Calculated properties

LDA gives MoSSe in P-6m2 (at 3 GPa) a lowest optical-branch frequency at the BZ center (negative for an imaginary mode) of 44.06 cm-1.
PBE predicts that tetragonal NbCrN in P4/nmm ((001)-plane biaxial strain: -1.5%) has a volume per atom of 11.0 Å³/atom. Experimentally, unstrained NbCrN (P4/nmm) has a volume of 11.36 Å³/atom (diffraction).